First-principles data

Crystal	Space group	Functional	Average volume per atom [Å3/atom]	experiment
cubic SnPb3S4	Pm-3m, no. 221	DFT (PBE)	26.7	-
TaN	P63/mmc	MACE-MPA-0 (machine-learned potential)	10.8	volume 9.89 Å³/atom (diffraction)
trigonal copper gallium disulfide (CuGaS2)	P3m1, no. 156	PET-OMat-S (machine-learned potential)	19.4	CuGaS2 (I-42d): volume 18.72 Å³/atom (diffraction)
orthorhombic ordered Zn0.25Cd0.75S0.25Se0.25Te0.5	Pmm2, no. 25	Stillinger-Weber (force field)	28.6	-
rhombohedral ScIn2GaO6	R3, no. 146	SevenNet-0 (machine-learned potential)	12.1	-
tetragonal NbTiC2	P4/mmm, no. 123	DFT (r2SCAN)	10.7	-
monoclinic Ti4N4SO	Cm, no. 8	MACE-MPA-0+D3(BJ) (machine-learned potential)	16.8	-
hexagonal Zr2Ti3Nb	P-6m2, no. 187	PET-OMAD-S (machine-learned potential)	18.4	-
CuAgCl2	P-4m2	DFT (PBEsol)	21.7	-
orthorhombic ordered Ta0.5Nb0.5N	Imm2, no. 44	DFT (LDA)	10.5	-
BaCd2Sb2	P-3m1	MACE-MPA-0 (machine-learned potential)	33.2	-
AlB2-type YB2	P6/mmm	MACE-MPA-0 (machine-learned potential)	11.9	volume 12.12 Å³/atom (diffraction)